DFT results

tetragonal LiAlSe2 in I-42d, (110) surface, slab thickness = 8.3 Å; DFT-LDA; computed min. direct gap 2.807 eV [measured: bulk LiAlSe2 (Pna21): band gap = 3.6 eV (powder, optical band gap)]
orthorhombic BeB2C2 in Pmmn, substitutional Hg on the B site (site 3 of 3), 1/16 substitution; DFT-LDA (remark: doubtful: the moment doesn't fit the electron count, so bands are partly filled on this k-mesh); total magnetization of the cell 0.809 μB; maximum site-projected spin moment 0.066 μB
Hf4ZnN3 in P63/mmc, Co substituting for Zn, 1 in 6; r2SCAN+rVV10; near-Fermi-level density of states (DOS, window half-width ≈ 0.4 eV) 0.344 states/eV per atom
tetragonal YSc2N3 in P4/nmm; DFT (PBEsol) (remark: without LO-TO splitting); top zone-centre optical mode 629 cm⁻¹
tetragonal ScRhAu2 in I-4m2, (100) surface, slab thickness = 4.0 Å; r2SCAN meta-GGA; vacuum work function 4.27 eV
Sr2HfSnO6 in I4/m, Pb substituting for Sn, 1 in 4; r2SCAN meta-GGA; substitution energy E_sub 3.16 eV
Pt2S2SeTe in Cm, Bi substituting for Pt (next to 1 S, 2 Se and 3 Te), 1 in 12; DFT-LDA; near-Fermi-level density of states (DOS, window half-width ≈ 0.4 eV) 0.234 states/eV per atom
cubic CrRuIrGa in F-43m, (110) surface, slab thickness = 10.5 Å; r2SCAN meta-GGA (remark: not the ground state); near-Fermi-level density of states (DOS, window half-width ≈ 0.2 eV) 0.417 states/eV per atom; spin polarization near the Fermi level 23.74 %; maximum site-projected spin moment 2.964 μB
rhombohedral Sc4PdNi2Ag in R-3m, neutral Ni vacancy, 32-site supercell, all Δμ = 0 relative to the elemental phases; DFT (PBEsol); energy of formation 1.40 eV
monoclinic Zn8Se3Te5 in Cm; DFT (PBEsol); GH 24.75 GPa; Hill-averaged Young's modulus 64.44 GPa; ν_VRH 0.302
L12 TaCo3, substitutional Sn on the Ta site, 1/8 substitution; rev-vdW-DF2; near-Fermi-level density of states (DOS, window half-width ≈ 0.4 eV) 1.163 states/eV per atom
MgCd3Te4 in Pm, V substituting for Cd (site 3 of 3), 1 in 12; DFT (PBEsol); total magnetization of the cell 3 μB; maximum site-projected spin moment 2.492 μB
Be3N2 in P63/mmc, (10-10) surface, 9.8 Å film; DFT-LDA; computed VBM–CBM gap 3.37 eV [measured: Be3N2 (Ia-3): band gap = 3.8 eV (film, ellipsometry)]
Hf3SnSe8 in P2/m, sheet, 1 layer; rVV10; ΔHf -0.90 eV per atom
Sr2GeS4 in Fddd; HSE06 hybrid DFT; volume per atom 28.0 Å^3/atom
triclinic Y6RuI10 in P-1, neutral Ru on the I site (site 2 of 5), 34-site supercell; r2SCAN meta-GGA; mean radial shift ⟨Δr⟩ of the defect's first neighbours (negative if inward) -0.018 Å; largest displacement of a host atom 0.423 Å
cubic Sr2FeNiO6 in Fm-3m, neutral Ni on the Fe site, 40-site supercell; HSE06 hybrid DFT (remark: doubtful); total magnetization of the cell 12 μB
orthorhombic Cu4In3Sn in Pmm2, substitutional Hg on the In site (site 2 of 3), 1/12 substitution; HSE06 hybrid DFT (remark: doubtful: it includes the strain energy of another functional's geometry); substitution energy E_sub 0.33 eV
PtGe2 in Pnnm, (110) surface, 16.9 Å film; r2SCAN meta-GGA; near-Fermi-level density of states (DOS, window half-width ≈ 0.4 eV) 0.327 states/eV per atom
ScAu5 in C2/m, (010) surface, 8.1 Å film; HSE12; computed VBM–CBM gap 0.00 eV
Ni2Sn3, (0001)-oriented film, t ≈ 12 Å, outermost Sn atoms replaced with In; MGGAC; vacuum work function 4.05 eV
CrVO4-type PVO4 in Cmcm, Sn substituting for P, 1 in 6; r2SCAN meta-GGA (remark: not the ground state); total magnetization of the cell 11 μB; maximum site-projected spin moment 1.642 μB
Sc2NS in P63/mmc; DFT (PBEsol); near-Fermi-level density of states (DOS, window half-width ≈ 0.4 eV) 0.353 states/eV per atom
monoclinic ScIn3S6 in P2_1/m, (010) surface, slab thickness = 5.7 Å; HSE06 hybrid DFT; computed min. direct gap 2.078 eV